Simulation summary

Crystal  Symmetry  Case  Theory  Remark  Result  measured
As3Mg6P  No. 166  -  PBEsol  -  formation energy -0.4 eV/atom  -
double perovskite Ca2O6SiTi  -  -  PET-OMAD-S (machine-learned potential)  -  cell volume per atom 10 Å^3/atom  volume 10.17 Å³/atom (diffraction)
L11 CuNi  -  -  WC  doubtful: it includes the strain energy of another functional's geometry  total energy with respect to the P4/mmm structure -37.48 meV per atom  -
PdAs2 (palladium diarsenide)  No. 139  -  PBE+D3(BJ)  -  cell volume per atom 17 Å^3/atom  PdAs2 (Pa-3): volume 17.81 Å³/atom (diffraction)
MgO3Zn2  No. 8  +1.2% (100) biaxial strain  PBEsol  -  longest center-to-vertex distance in the Zn coordination polyhedron 1.996 Å; out-of-plane strain ε⊥ for the (100) orientation -1.379 %  -
Ti3Si  P42/n  -  LDA  -  calculated band gap 0.0 eV  -
Y2O3 (yttrium oxide)  No. 167  -  PBEsol  without LO-TO splitting  highest-frequency Γ mode without LO–TO splitting 578 1/cm  Y2O3 (Ia-3): highest zone-centre phonon 592 cm⁻¹ (powder, Raman)
TiSiO4  Cmmm  -2.25% biaxial strain in the (010) plane  rigid-ion Morse (force field)  without LO-TO splitting  highest-frequency Γ mode without LO–TO splitting 996 1/cm  -
AlAsB2P2  No. 44  uniaxial [010] strain of -3%, laterally clamped  PBEsol  -  total energy per atom referenced to zero strain 11.07 meV per atom; uniaxial tensile stress (negative in compression) -8.070 GPa  -
Al2GaP3  No. 44  -  SevenNet-l3i5+D3(BJ) (machine-learned potential)  -  formation energy -0.5 eV/atom  -
bcc nickel  -  -  PBE  -  density of electronic states g(E) within roughly 0.2 eV on either side of the Fermi level 1.610 states/eV per atom; average Fermi velocity 2.785 10⁵ m/s; degree of spin polarisation around EF -56.31 %; maximum site-projected spin moment 0.539 μB  Ni (Fm-3m): ordered moment 0.62 μB (for Ni, neutron scattering)
C3Hf3PZr  No. 47  -  rSCAN  -  density of electronic states g(E) within roughly 0.2 eV on either side of the Fermi level 0.195 states/eV per atom  -
In2Al2P3Bi  Pm  -  PBEsol  -  cell volume per atom 25 Å^3/atom  -
SnSi2C3  P3m1  -  optB88-vdW  -  me* 0.32 m_0  -
Fe2Co2PtNi  P4mm  -2.4% biaxial strain in the (001) plane  PBE  -  out-of-plane strain ε⊥ for the (001) orientation 3.973 %  -
LaO6RuSc2  No. 146  strained +6.75% in shear between [0001] and [1-100]  vdW-DF-cx  -  calculated band gap 0.0 eV  -
GeO4Zr  No. 11  -1% [010] uniaxial strain  PBEsol  -  me* 1.17 m_0  -
Co2RhRu  No. 156  -0.75% (0001) biaxial strain  PBEsol  -  density of electronic states g(E) within roughly 0.2 eV on either side of the Fermi level 1.046 states/eV per atom; average Fermi velocity 3.686 10⁵ m/s; degree of spin polarisation around EF -6.34 %; maximum site-projected spin moment 1.670 μB; total energy per atom referenced to zero strain 2.440 meV per atom; direction-averaged in-plane stress σip (positive for tension) -4.267 GPa  -
ψ-Au3In2  -  ε_biax = +2% in the (0001) plane, all other strains zero  PBE  doubtful  total energy per atom referenced to zero strain 9.154 meV per atom  -
HfN6Nb5  No. 12  -2.4% [100] uniaxial strain  r2SCAN  -  lattice parameter a 15.73 Å; unit-cell parameter b 3.135 Å; lattice parameter c 5.614 Å; volumetric mass density 9.289 g cm⁻³; average distance from each atom to its closest neighbor 2.175 Å; shortest N nearest-neighbour distance 2.149 Å  -
F4SrZn  No. 36  -  r²SCAN+rVV10  -  formation energy -3.4 eV/atom  -
alpha-quartz SiO2  P3221  +1.2% biaxial strain in the (0001) plane  r²SCAN+D4  -  me* 0.50 m_0  SiO2 (amorphous): electron mass 0.5 m_e (film, tunnelling effective mass, thermally grown thin oxide, Fowler-Nordheim tunnelling)
ZnSiO3 (zinc metasilicate)  No. 155  -  MACE-MPA-0 (machine-learned potential)  -  cell volume per atom 9 Å^3/atom  ZnSiO3 (C2/c): volume 11.05 Å³/atom (diffraction)
As3Ni5Si  No. 15  -  PBE  -  formation energy -0.1 eV/atom  -
Sc3Al2N5  R-3m  -3% biaxial strain in the (0001) plane  PBE  -  cell volume per atom 10 Å^3/atom  -
InNbS4  No. 166  -  PBE  -  calculated band gap 0.0 eV  -
Ag3Cu3Pb2  No. 25  -  TPSS  -  calculated band gap 0.0 eV  -
Nb3O8Ta  No. 65  +2% (001) biaxial strain  PBEsol  -  longest center-to-vertex distance in the O coordination polyhedron 2.088 Å; out-of-plane strain ε⊥ for the (001) orientation -1.805 %  -
β-tin silicon  -  -  PET-MAD-S 1.6 (machine-learned potential)  -  minimum optical phonon frequency ω_min at the Γ point (imaginary modes negative) 91.98 1/cm  -
TiNbN2  C2/m  -0.75% uniaxial strain along [010]  AM05  -  cell volume per atom 10 Å^3/atom  -
body-centered cubic tantalum  -  -  PBEsol  -  volumetric mass density 17.00 g cm⁻³; lattice parameter a 3.282 Å  density 16.6 g/cm³ (cubic), a = 3.303 Å (body-centered cubic, 293 K)
B4ThW  No. 65  -  r2SCAN  -  density of electronic states g(E) within roughly 0.4 eV on either side of the Fermi level 0.296 states/eV per atom; GH 201.9 GPa; Hill-averaged Young's modulus 471.1 GPa; polycrystalline Poisson's ratio ν (Hill average) 0.167; polycrystalline P-wave velocity 6.720 km s⁻¹; aggregate shear-wave velocity VS 4.250 km s⁻¹  -